Computed values

Ge4Si11C in Cm, neutral Si vacancy (site 7 of 11), 32-atom cell, from the pure elements
functional: PET-OMat-S (machine-learned potential)
ΔEf: 2.6 eV

scandium sesquitelluride in P-1, #2, As_Te (4-fold site), on 1 of 18 sublattice sites
functional: MACE-MPA-0 (machine-learned potential)
substitutional energy: 0.9 eV

copper(I) gallium oxide in Pna21, #33, Ge_Ga, on 1 of 8 sublattice sites
functional: HSE06
calculated largest spacing between adjacent energy levels near the Fermi level: 0.548 eV
calculated HOMO-LUMO gap: 0.000 eV
experiment: undoped CuGaO2 (Pna21): band gap 1.47 eV (powder, diffuse reflectance absorption edge)

thortveitite-type scandium digermanate, P_Ge, on 1 of 6 sublattice sites
functional: r²SCAN+D3(BJ)
M_tot per cell: 1 μ_B
maximum site-projected spin moment: 0.189 μ_B

MgZrTiO5 in C2/m
functional: SevenNet-l3i5 (machine-learned potential)
ΔEf: -3.1 eV atom⁻¹

Sn2Ga3PtCa3 in P31m, #157, In_Sn, on 1 of 6 sublattice sites
functional: r2SCAN
unit-cell edge length a: 7.271 angstrom
lattice constant c: 4.429 angstrom
mean dopant-site bond length (CN = 9): 3.060 angstrom
change in cell volume per atom: 0.205 %

Pb2Sn2S3Se in P4mm, (110) surface, 8.8 Å film
functional: HSE06
calculated band gap: 1.1 eV

Sn2Ge3Si3 in Amm2, Pb substituting for Sn, 1 in 8
functional: SCAN+rVV10
remark: doubtful: it includes the strain energy of another functional's geometry
substitutional energy: 0.5 eV

SnTa4C2P, (11-20)-oriented film, roughly 8 angstroms thick, using the ordered phase's crystallographic axes, outermost tin atoms replaced by silicon
functional: HSE03
WF: 4.2 eV

CoMg4 in C2/c, #15, (001) surface plane, film thickness 11.7 Å
functional: rMS-RPBEl
remark: doubtful
WF: 3.2 eV

C11b molybdenum digermanide, Pb_Mo, on 1 of 9 sublattice sites
functional: PBEsol
average DOS within approximately ±0.4 eV of the Fermi level: 0.325 states/eV per atom

HgCu2SiSSe3 in Cm, #8
functional: SevenNet-l3i5 (machine-learned potential)
volume per atom: 22 A^3/atom